{"compound": "Mo₂V₂STe₇", "space_group": "P3m1", "method": "r²SCAN+D3(BJ)", "density of states within about 0.4 eV of the Fermi energy [states/eV per atom]": 0.315, "spin polarisation in the vicinity of the Fermi level [%]": 20.01, "maximum atom-resolved spin moment [Bohr magnetons]": 1.200}
{"compound": "In4GaAlN3As3", "space_group": "Cm", "system": "at 15 GPa", "method": "PBEsol", "remark": "doubtful: the average over energy may be far from the value at the Fermi level itself, and can even change the other way", "density of states within about 0.4 eV of the Fermi energy [states/eV per atom]": 0.235}
{"compound": "C₁₃H₆F₄O₄Te", "space_group": "P2₁2₁2₁", "method": "HSE06+D3(BJ)", "remark": "without LO-TO splitting", "top zone-centre optical mode [cm-1]": 3276}
{"compound": "LaYScAlO6", "space_group": "R3", "system": "+1.6% biaxial strain in the (0001) plane", "method": "PBEsol", "cell length a [Å]": 5.597, "c-axis length [Å]": 13.14, "calculated density [g/cm3]": 5.529, "average nearest-neighbour interatomic distance [Å]": 2.024, "distance from aluminum to the closest atom in its first coordination shell [Å]": 1.924, "maximum distance from Al to its first-shell neighbors [Å]": 1.939}
{"compound": "Sc₃CoIn", "space_group": "P6₃/mmc", "system": "under uniaxial strain of -1.6% in the [11̄00] direction", "method": "MACE-MPA-0 (machine-learned potential)", "atomic volume [Å³/atom]": 20.7}
{"compound": "ZrTaCSn", "space_group": "P-3m1", "method": "r2SCAN", "cell length a [Å]": 3.327, "c-axis length [Å]": 14.09, "calculated density [g/cm3]": 9.912, "average nearest-neighbour interatomic distance [Å]": 2.435}
{"compound": "GdCoAl₅", "space_group": "P4/mmm", "method": "PBEsol", "density of states within about 0.2 eV of the Fermi energy [states/eV per atom]": 0.305, "spin polarisation in the vicinity of the Fermi level [%]": -11.25, "polycrystalline shear modulus in the Voigt-Reuss-Hill approximation [GPa]": 74.49, "Young's modulus E in the Hill approximation [GPa]": 178.3, "single-crystal elastic constant C11 [GPa]": 205.0, "single-crystal elastic constant C12 [GPa]": 43.11}
{"compound": "ThCr2Si2-type BaRh₂As₂", "space_group": "I4/mmm", "system": "under uniaxial strain of -1% in the [001] direction", "method": "WC", "atomic volume [Å³/atom]": 20.9}
{"compound": "Ti₄MoSi₃", "space_group": "Cmmm", "system": "at 8 gigapascals", "method": "r2SCAN", "maximum distance from Si to its first-shell neighbors [Å]": 2.975, "volumetric strain [%]": -4.415}
{"compound": "W₇Ni", "space_group": "I4/mmm", "method": "EAM (force field)", "polycrystalline shear modulus in the Voigt-Reuss-Hill approximation [GPa]": 137.4, "Young's modulus E in the Hill approximation [GPa]": 351.4, "single-crystal elastic constant C11 [GPa]": 457.5, "single-crystal elastic constant C12 [GPa]": 163.9, "single-crystal elastic constant C13 [GPa]": 180.7, "single-crystal elastic constant C33 [GPa]": 413.1}
{"compound": "Tl₄CdHgS₄", "space_group": "P2/m", "system": "lattice fixed to that of Tl₄CdHgSe₄", "method": "PBEsol", "median ħω of optical transitions [eV]": 3.478}
{"compound": "Ba₅As₂OTe", "space_group": "P4/mmm", "method": "HSE06", "theoretical E_g [eV]": 1.13}
{"compound": "TaMnIr₆", "space_group": "P4/mmm", "method": "MACE-MPA-0 (machine-learned potential)", "heat of formation [eV atom⁻¹]": -0.43}
{"compound": "MgCu2SiS4", "space_group": "I-42m", "method": "LDA", "atomic volume [Å³/atom]": 17.9, "measured": "MgCu2SiS4 (Pmn21): volume = 18.83 Å³/atom (293 K, diffraction)"}
{"compound": "In8Al2N8BiSb", "space_group": "Pm", "method": "N12", "density of states within about 0.4 eV of the Fermi energy [states/eV per atom]": 0.152}
{"compound": "InSc₂CSn", "space_group": "P4/mmm", "method": "HSE06", "remark": "doubtful: it includes the strain energy of another functional's geometry", "heat of formation [eV atom⁻¹]": -0.39}
{"compound": "NiCuAl₄", "space_group": "P3m1", "method": "SCAN+rVV10", "density of states within about 0.2 eV of the Fermi energy [states/eV per atom]": 0.319}
{"compound": "Gd₂S₂Te", "space_group": "P3̄m1", "system": "lattice fixed to that of Ac₂S₂Te", "method": "PBEsol", "magnetization M [μ_B/atom]": 2.80}
{"compound": "Hf₄SnS₉Se", "space_group": "P3m1", "system": "at 6 gigapascals", "method": "rev-vdW-DF2", "atomic volume [Å³/atom]": 20.0}
{"compound": "CoPtNi₂Al₄", "space_group": "I4mm", "method": "PBEsol+SOC", "density of states within about 0.2 eV of the Fermi energy [states/eV per atom]": 0.603}
{"compound": "CoPt₂Pd₂", "space_group": "I4/mmm", "method": "r2SCAN", "atomic volume [Å³/atom]": 14.4}
{"compound": "MnPdSeS₃", "space_group": "Cm", "method": "SCAN+rVV10", "theoretical E_g [eV]": 0.00}
{"compound": "Ba₅Bi₂OSe", "space_group": "P4/mmm", "method": "SG4", "Debye temperature from elastic wave velocities [K]": 181.6}
{"compound": "NbGe2", "space_group": "I4/mmm", "system": "-0.75% biaxial strain in the (001) plane", "method": "HSE06", "atomic volume [Å³/atom]": 15.9}